First-principles data

| crystal | space group | case | method | cell volume per atom [Å³ per atom] | observed |
|---|---|---|---|---|---|
| NiV2O6 | C2/m, monoclinic | - | r2SCAN+U | 12.9 | NiV2O6 (P-1): volume 10.88 Å³/atom (diffraction) |
| Mg11Cd6SnSe6S12 | P1, triclinic | - | HSEsol | 24.5 | - |
| TiTaO3(PO4) | Pc | - | r²SCAN | 11.4 | - |
| PbLaMgTaO6 | R3, rhombohedral | - | r²SCAN | 12.9 | - |
| InRe3N6 | I41/amd, tetragonal | - | r²SCAN | 22.6 | - |
| CuInSi2P4 | I-4, tetragonal | - | r²SCAN | 19.5 | - |
| Be2GaGeSiN5 | Cmc21, orthorhombic | - | r²SCAN | 9.3 | - |
| ordered Cs0.125K0.875Si | Pa-3, cubic | NSP calculation | r2SCAN+rVV10 | 33.4 | - |
| BaLa2BC2O | Cmcm, orthorhombic | - | r²SCAN | 18.4 | - |
| ZnAlBO4 | Pnma | - | r²SCAN | 8.8 | - |
| SrIn2P2 | P63/mmc, hexagonal | - | r2SCAN+rVV10 | 26.1 | volume 25.86 Å³/atom (90 K, diffraction) |
| Mg3OsI8 | P63mc, hexagonal | - | HSE06+D3 | 30.7 | - |
| CuZnI3 | C2221 | - | r2SCAN+rVV10 | 31.9 | - |
| FeSi-type ReSi | - | - | r²SCAN | 13.6 | volume 13.61 Å³/atom (diffraction) |
| KVN2 | C2/c, monoclinic | - | r²SCAN | 17.0 | - |
| Sc8Al | Cmcm, orthorhombic | - | r²SCAN | 23.5 | - |
| Rh2CuGa4 | R-3m | - | r²SCAN | 14.7 | - |
| half-Heusler ZrRuSb | - | - | r²SCAN | 21.0 | - |
| PbBiAl2O5F | P42/m, tetragonal | - | r²SCAN | 13.0 | - |
| FePtGa | P63/mmc | - | r²SCAN | 14.3 | - |
| Al3Si33BC36 | Cm, monoclinic | - | r²SCAN | 10.3 | - |
| Hg6Cd11SnSe6S12 | P1, triclinic | - | r2SCAN+rVV10 | 26.4 | - |
| SrNi3In2 | P6/mmm | - | r²SCAN | 18.2 | - |
| Er10ZrCoNi7Bi11 | P1, triclinic | - | r2SCAN+rVV10 | 23.1 | - |